## ordered Ba$_{0.75}$Sr$_{0.25}$HfO$_3$ in No. 38, (001) in-plane biaxial strain of +3.6%
DFT-HSE06 results
computed band-gap energy: 4.9 eV

## Mg3Zn4S5Se2 in R3m
SevenNet-0+D3(BJ) (machine-learned potential) results
ΔE$_f$: -1.0 eV/atom

## MgLu$_2$O$_4$ in No. 74
DFT-PBEsol results
ΔE$_f$: -3.3 eV/atom

## PtCdAgZn in No. 99, cell parameters taken from PtAuAgZn
rSCAN results
density of states within about 0.2 eV of the Fermi energy: 0.291 states/eV per atom

## SnZnLi₂STe₃ in Cm, no. 8
r²SCAN+SOC results
remark: doubtful
m$_h$* (harmonic average over directions): 0.411 m_0

## MgZn6O7 in R3m
DFT-r2SCAN results
ΔE$_f$: -1.8 eV/atom

## In$_2$S in No. 63, (001) in-plane biaxial strain of -4.5%
PET-OMat-S (machine-learned potential) results
volume per atom: 24 Å^3/atom

## RbAuS$_2$ in No. 47
DFT (LDA) results
ΔE$_f$: -0.7 eV/atom

## NiAl in No. 59
DFT-HSE06 results
remark: without LO-TO splitting
highest optical phonon frequency at Γ: 371 cm⁻¹

## RbAgSe in No. 129
DFT-HSE06 results
volume per atom: 29 Å^3/atom

## Sr$_5$N$_2$S$_2$ in No. 12
DFT-r2SCAN results
m$_h$* (harmonic average over directions): 2.302 m_0

## LiSn2Br5 in P1
DFT-HSE06 results
computed smallest direct gap: 2.523 eV

## geikielite (MgTiO$_3$) in No. 148
DD-r²SCANH results
computed band-gap energy: 6.0 eV
measured: band gap 3.7 eV (298 K)

## ScNaTe2 in P-3m1
DFT-r2SCAN results
computed band-gap energy: 1.0 eV
measured: ScNaTe2 (R-3m): band gap 1.2 eV (powder, optical absorption)

## AlAsS$_3$Se in No. 1
DFT-r2SCAN results
crystallographic density D$_x$: 3.036 g/cm^3
mean nearest-neighbour distance: 2.225 angstrom
unit-cell parameter a: 5.726 angstrom
b: 5.838 angstrom
c-axis lattice parameter: 6.051 angstrom
mean distance d$_{avg}$ of the 4 nearest atoms from the Al site: 2.301 angstrom

## LuNbS₄ in C2/c
DFT-HSE06 results
ΔE$_f$: -1.4 eV/atom

## thortveitite-type Sc$_2$Ge$_2$O$_7$ in No. 12, (100) in-plane biaxial strain of -1.5%
rigid-ion Morse (force field) results
volume per atom: 12 Å^3/atom

## MgScCu$_3$Ag in No. 160
DFT-PBEsol results
lowest zone-center optical phonon frequency (negative if imaginary): 80.97 cm⁻¹

## CsSbSTe in R3m
AFQMC results
cohesive energy of the solid: 2.925 eV/atom

## Mg$_2$BeHgS$_4$ in No. 160
DFT-PBEsol results
computed smallest direct gap: 1.147 eV

## ordered AlSI$_{0.25}$Cl$_{0.25}$Br$_{0.5}$ in No. 1
r²SCAN+D4 results
remark: doubtful: it includes the strain energy of another functional's geometry
formation energy referenced to the Cm phases of Al$_2$S$_2$ClBr and Al$_2$S$_2$IBr: -1.877 meV/atom

## Zn4InGaO7 in P63/mmc, -3.6% biaxial strain in the (11-20) plane
SevenNet-0 (machine-learned potential) results
E$_{strained}$ − E$_{unstrained}$: 18.89 meV/atom
mean in-plane stress σ$_∥$ (positive = tensile): -6.520 GPa

## ordered PbSi$_{0.25}$Ge$_{0.75}$ in No. 156
DFT-r2SCAN results
lowest zone-center optical phonon frequency (negative if imaginary): 24.82 cm⁻¹

## MgZn$_5$S$_2$Se$_4$ in No. 8, uniaxial strain ∥ [001]: -1%
DFT-r2SCAN results
lowest zone-center optical phonon frequency (negative if imaginary): 49.74 cm⁻¹
average electronic part of the relative permittivity: 5.651
isotropically averaged refractive index n(λ → ∞): 2.377

## hexagonal CoNiP
optB88-vdW results
density of states within about 0.2 eV of the Fermi energy: 0.641 states/eV per atom

## AgAl$_3$As$_2$Te$_2$ in No. 115
DFT-HSE06 results
computed smallest direct gap: 1.699 eV

## ZrPt$_2$S$_2$Te$_4$ in No. 156
DFT-HSE06 results
density of states within about 0.2 eV of the Fermi energy: 0.235 states/eV per atom

## LaLiAuAg in No. 160
DFT-HSE06 results
volume per atom: 23 Å^3/atom

## TiS2 in P42/mnm, at 2 GPa
DFT-HSE06 results
remark: without LO-TO splitting
highest optical phonon frequency at Γ: 425 cm⁻¹

## In$_2$Al$_2$NP$_3$ in No. 38
DFT-HSE06 results
computed smallest direct gap: 0.210 eV

## Ba₂CuTeO₆ in I4/mmm
PBEsol+SOC results
net spin moment: 0.1 μ_B/atom

## cubic Hf3N4 in I-43d, +3% uniaxial strain along [110]
DFT-PBEsol results
remark: doubtful
ε(0): 40
measured: Hf3N4 (amorphous): static permittivity 30 (film, grown by atomic layer deposition)